Simulation summary

| Formula | Symmetry | Method | Average volume per atom [Å³ per atom] | experimental value |
|---|---|---|---|---|
| cubic ThSi (thorium monosilicide) | Fm-3m | r²SCAN+rVV10 | 27 | ThSi (Pnma): volume 24.08 Å³/atom (diffraction) |